Simulation summary

WMoRu6 in P-6m2, -3% biaxial strain in the (11-20) plane by PBE -> lattice constant a 5.414 Å, lattice constant c 4.230 Å, density 13.34 g/cm³, mean distance to the nearest neighbour 2.641 Å, shortest distance from Mo to its first shell of neighbours 2.638 Å, longest distance from Mo to its first shell of neighbours 2.824 Å
rhombohedral CoAuTl₂Al₂ in R3̄m, rhombohedral by MACE-MPA-0 (machine-learned potential) -> bulk modulus 44 GPa
rhombohedral Al₂PAs in R3m, rhombohedral, +2% biaxial strain in the (0001) plane, other dimensions held by LDA -> computed smallest direct gap 1.790 eV
antiperovskite La₃AlN in Pm3̄m, cubic by MACE-MPA-0 (machine-learned potential) (remark: without LO-TO splitting) -> highest zone-center phonon frequency 207 cm⁻¹
GaAl3O6 in R-3, +1.5% uniaxial strain along [0001] by CHGNet 0.3.0 (machine-learned potential) -> energy relative to the unstrained cell 1.459 meV/atom, uniaxial stress, positive in tension 3.435 GPa
monoclinic CoPt₂Ni in Cm, monoclinic by LDA (VWN) -> density of states within about 0.2 eV of the Fermi level 1.245 states/eV per atom, mean Fermi velocity 2.741 10⁵ m/s, spin polarisation near the Fermi level -47.61 %, largest spin moment on one atom 1.830 μB
Cd2Hg2SeTe3 in Cm by PBE -> lattice constant a 17.12 Å, lattice constant b 4.623 Å, lattice constant c 7.998 Å, density 6.457 g/cm³, mean distance to the nearest neighbour 2.791 Å, β of the conventional cell 117.9 °
In₄Se₃S, 2D sheet, +2.4% biaxial strain in its plane by PBEsol -> hole mass (harmonic mean over directions) 3.570 m_e
Sn3SSe5 in R3, +0.75% biaxial strain in the (0001) plane by HSE06@PBE -> computed smallest direct gap 1.341 eV [experimental value: unstrained Sn3SSe5 (alloy, P-3m1): optical gap = 1.41 eV (300 K, piezoreflectance)]
monoclinic CuAlSSe in Cc, monoclinic by PBE -> mean electron effective mass 0.15 electron masses
trigonal WMoS₃Se in P3m1, trigonal, +1.6% biaxial strain in the (0001) plane by GW (G₀W₀@LDA) (remark: doubtful) -> computed band gap 0.90 eV
tetragonal Ti₂Pt₂SiGe in P4̄m2, tetragonal by PBEsol -> formation energy -0.94 eV per atom
monoclinic Rh₂AgCu₃ in Pm, monoclinic by PBE -> density of states within about 0.2 eV of the Fermi level 0.879 states/eV per atom
InAl3As4 in P2/m by r²SCAN -> volume 19.5 Å³ per atom
WC-type VN in P-6m2, +2% uniaxial strain along [1-100] by PBEsol -> computed band gap 0.00 eV [experimental value: unstrained VN (NaCl type, Fm-3m): band gap = 0 eV (a metal, no gap)]
tetragonal HfZrO₄ in P4̄m2, tetragonal, -3% biaxial strain in the (100) plane by WC -> volume 10.6 Å³ per atom
wurtzite AlSb in P63mc by AM05 -> volume 29.7 Å³ per atom [experimental value: AlSb (F-43m): volume = 28.86 Å³/atom (diffraction)]
cubic NbNiSi in F4̄3m, cubic by PET-OMat-S (machine-learned potential) -> shear modulus (Hill average) 57.66 GPa, Young's modulus (Hill average) 156.4 GPa, elastic constant C11 256.3 GPa, elastic constant C12 143.3 GPa, elastic constant C44 58.42 GPa, Poisson's ratio (Hill average) 0.356
cubic CoMgCr₄O₈ in F4̄3m, cubic by PBEsol (remark: not the ground state) -> formation energy -1.94 eV per atom
WMoTe₄, 2D sheet, -1.2% biaxial strain in its plane by PBE+rVV10L -> hole mass (harmonic mean over directions) 0.583 m_e
Hf2TiSe3Te3, sheet, +1% biaxial strain in its plane by PBEsol -> density of states within about 0.2 eV of the Fermi level 0.244 states/eV per atom
orthorhombic TaNbP₂ in Imm2, orthorhombic, Imm2 order with 33% unlike pairs by r²SCAN -> lattice constant a 3.326 Å, lattice constant b 3.331 Å, lattice constant c 34.33 Å, density 8.798 g/cm³, mean distance to the nearest neighbour 2.532 Å
orthorhombic Cs₂Pb₂Br₅I in Cmmm, orthorhombic by PBEsol -> volume 42.0 Å³ per atom
cubic RbBi₂ in Fd3̄m, cubic by LDA -> volume 34.7 Å³ per atom
hexagonal Mg₂Ti₃O₈ in P6₃mc, hexagonal, on the lattice of Mg2Zr3O8 by PBE (remark: doubtful) -> hole mass (harmonic mean over directions) 6.795 m_e
cubic PbHfO3 in Pm-3m by TPSS -> volume 14.1 Å³ per atom [experimental value: PbHfO3 (Pbam): volume = 13.97 Å³/atom (diffraction)]
orthorhombic AlB₇N₈ in Imm2, orthorhombic, at 2 GPa by PBE+D3(BJ) -> longest distance from Al to its first shell of neighbours 1.636 Å, change in volume -5.205 %
orthorhombic HfSnO₄ in Cmmm, orthorhombic, +3% shear strain between [010] and [001] by PET-OMat-S (machine-learned potential) -> lowest optical phonon at the zone centre (negative if imaginary) 69.72 cm⁻¹
orthorhombic IrFeCTe in Pmn2₁, orthorhombic by PBEsol -> density 10.92 g/cm³, mean distance to the nearest neighbour 2.044 Å, lattice constant a 3.116 Å, lattice constant b 6.392 Å, lattice constant c 5.917 Å, mean distance from the Ir site to its 3 nearest neighbours 1.990 Å
trigonal InGaAl₂N₄ in P3m1, trigonal by PBEsol -> lattice constant a 3.223 Å, lattice constant c 10.57 Å, density 5.144 g/cm³, mean distance to the nearest neighbour 1.929 Å, shortest distance from N to its first shell of neighbours 1.870 Å, longest distance from N to its first shell of neighbours 2.181 Å
Cu by optB88-vdW -> volume 11.9 Å³ per atom [experimental value: volume = 11.81 Å³/atom (diffraction)]
FeNiP2Br2 in Pm by PBEsol -> shortest distance from P to its first shell of neighbours 2.153 Å, longest distance from P to its first shell of neighbours 2.204 Å